DFT results

quartz-type boron arsenate (10-12) surface (No. 152) by r2SCAN meta-GGA (remark: with the H2O split) => H2O adsorption energy at a metal or metalloid cation site -2.68 eV
monoclinic Ni1 Si3 Zr3 (10-1) surface (No. 12), spin polarisation off by r2SCAN meta-GGA => surface formation energy 2.16 J m⁻²
orthorhombic Co1 Ni2 Si3 (021) surface (No. 65) by r2SCAN meta-GGA => work function 4.98 eV
rhombohedral Ca3 Mo1 O6 (No. 148) by DFT (PBEsol) => ρ 3.81 g/cm^3, E_compound − E_competing phases -19 meV atom⁻¹
cubic Cs2 Pb2 Se3 (No. 198) by r²SCAN+rVV10 => net magnetization 0.00 Bohr magnetons per atom
trigonal La1 O6 Ta1 Ti1 (No. 149) by r2SCAN meta-GGA => net magnetization 0.00 Bohr magnetons per atom
cubic Ni16 Si7 Yb6 (No. 225), H interstitial (H_i) by r2SCAN meta-GGA => single-atom hydrogen binding energy in the host 1.38 eV, effective volume of one added hydrogen atom -2.0 Å³, Δμ_tot of the cell upon incorporation of a single H atom 0.69 Bohr magnetons
rhombohedral Mo3 O12 Rh2 (No. 148) by r²SCAN+U => heat of formation -1.62 eV per atom
monoclinic TlPO3 (thallium metaphosphate) (No. 14), (101) surface by r2SCAN meta-GGA => surface formation energy 0.24 J m⁻²
tetragonal Al6 Bi2 Co8 Na1 (No. 123) by r2SCAN meta-GGA => heat of formation -0.28 eV per atom
PdGaF7 (Cmcm) by r²SCAN+rVV10 => ρ 4.30 g/cm^3, E_compound − E_competing phases 71 meV atom⁻¹, cohesive energy 3.53 eV per atom
TbWN3 (Iba2) by r2SCAN meta-GGA => ρ 9.46 g/cm^3, E_compound − E_competing phases 35 meV atom⁻¹
orthorhombic CaGdAlO4 (CALGO) (No. 63) by r2SCAN meta-GGA => average volume per atom 11.4 A^3/atom
tetragonal Al1 Fe4 Si3 Th4 (No. 99) by r2SCAN meta-GGA => heat of formation -0.42 eV per atom
orthorhombic Ru1 Si1 Y1 (No. 62) by r2SCAN meta-GGA => net magnetization 0.00 Bohr magnetons per atom
BaO (P63/mmc) by r²SCAN+rVV10 => G-modulus 32 GPa, E 84 GPa [experiment: BaO (rock salt, Fm-3m): shear modulus 36.79 GPa (296 K, adiabatic, Hill average of single-crystal constants, ultrasonic pulse)]
rhombohedral Co1 Fe3 Ti4 (10-10) surface (No. 166) by r2SCAN meta-GGA => surface formation energy 2.62 J m⁻²
trigonal O6 Pb2 Po1 (No. 162) by r2SCAN meta-GGA => net magnetization 0.00 Bohr magnetons per atom
Ga2Ti4N3 (R-3m) by r2SCAN meta-GGA => average volume per atom 12.0 A^3/atom
triclinic B5 Ga18 Gd1 N24 (No. 1) by HSE06 hybrid DFT => calculated energy gap 3.42 eV
PbFCl-type lanthanum fluorosulfide by r2SCAN meta-GGA => average volume per atom 19.1 A^3/atom [experiment: volume 19.09 Å³/atom (diffraction)]
triclinic Cs3 K1 O6 Te2 (No. 2) by r²SCAN+rVV10 => conduction-band density of states effective mass 4.27 m₀, m*_DOS,h 5.16 m₀, minimum interband spacing to the next-higher band over near-edge electron states 0.04 eV, m*_e along the lightest axis 1.90 m₀, m*_e along the heaviest axis 9.65 m₀, energy separation between the CBM and the opposite-spin conduction band edge 0.00 eV
Ba7MgIr8F48 (P1) by r2SCAN meta-GGA => average volume per atom 14.3 A^3/atom
triclinic Al7 Ga1 Lu4 O24 Sc4 (1-10) surface (No. 2), against: InP by r2SCAN meta-GGA => ionization potential (semilocal DFT) 7.43 eV, E_vac − E_CBM (semilocal DFT) 2.04 eV
rhombohedral Al1 O12 Sc7 (21-34) surface (No. 148) by r2SCAN meta-GGA => surface formation energy 1.46 J m⁻²
trigonal Al2 C3 Cd4 Nb4 Ti2 (No. 164) by r²SCAN+rVV10 => average volume per atom 15.7 A^3/atom
monoclinic B6 F2 Li2 O9 (010) surface (No. 9) by r2SCAN meta-GGA => surface formation energy 1.22 J m⁻²
orthorhombic Cr2 O12 W3 (No. 60) by r2SCAN meta-GGA => net magnetization 0.00 Bohr magnetons per atom
wurtz-kesterite Ag2ZnSiS4 by r2SCAN meta-GGA => calculated energy gap 2.25 eV [experiment: optical gap 3.28 eV (at an unstated temperature, by diffuse reflectance spectroscopy)]
hexagonal Ag1 Au6 O14 Sc7 (11-20) surface (No. 176) by r2SCAN meta-GGA => ionization potential 5.09 eV
triclinic F26 Mo1 Pb2 Te2 (No. 2) by r²SCAN+rVV10 => net magnetization 0.00 Bohr magnetons per atom
monoclinic O6 Sr2 Ta1 Tl1 (112) surface (No. 14) by r2SCAN meta-GGA => surface formation energy 1.06 J m⁻²